Calculated properties

monoclinic NiPS3 in C2/m
functional: r²SCAN
computed Eg: 1.61 eV
observed: optical gap = 1.6 eV (monoclinic)

kesterite-type Cu2ZnSnS4, at the r2SCAN geometry
functional: r2SCAN with spin-orbit coupling
computed Eg: 0.47 eV

BaHgS2 in Pmc21
functional: r²SCAN
formation energy from the elements: -1.39 eV per atom

Dy2O3 in Ia-3, on the r2SCAN structure
functional: G0W0@PBE
remark: 4f levels left out
computed Eg^dir: 5.85 eV
observed: band gap = 4.9 eV

LiH in Fm-3m
functional: r²SCAN
electronic contribution to the dielectric constant: 3.89
observed: electronic permittivity = 3.6 (NaCl type, infrared reflectivity oscillator fit)

Heusler Co2TiAl in Fm-3m
functional: r²SCAN
volume: 12.3 Å3/atom

LiZnPO4 in Cc
functional: PBE0
computed Eg^dir: 7.05 eV

wurtzite CdS
functional: rev-vdW-DF2
modulus of elasticity in shear (isotropic): 15.7 GPa
isotropic modulus of elasticity E: 43.1 GPa
isotropic Poisson ratio ν: 0.374
second-order elastic constant C11: 78.9 GPa
second-order elastic constant C12: 49.1 GPa
second-order elastic constant C13: 41.8 GPa
observed: shear modulus = 15 GPa (hexagonal, 293 K, polycrystal average from single-crystal data), Young's modulus = 42 GPa (hexagonal, 293 K, polycrystal average from single-crystal data), Poisson's ratio = 0.38 (hexagonal, 293 K, polycrystal average from single-crystal data), C11 = 90.7 GPa, C12 = 54.6 GPa (hexagonal, single crystal, 298 K), C13 = 46.2 GPa (hexagonal, single crystal)

hexagonal MnPtGa in P6_3/mmc
functional: r²SCAN
lattice parameter a: 4.326 angstrom
lattice parameter c: 5.577 angstrom
observed: a = 4.328, c = 5.576 Å (diffraction)

tetragonal KHF2
functional: r²SCAN
highest Γ-point phonon frequency including LO-TO splitting: 1785 1/cm

CsCl-type HfRu
functional: optB88-vdW
volume: 17.0 Å3/atom
observed: volume = 16.90 Å³/atom (diffraction)

orthorhombic PdSe2 in Pbca
functional: B3LYP
remark: it relaxed far from the starting structure
volume: 40.7 Å3/atom
observed: volume = 21.20 Å³/atom (diffraction)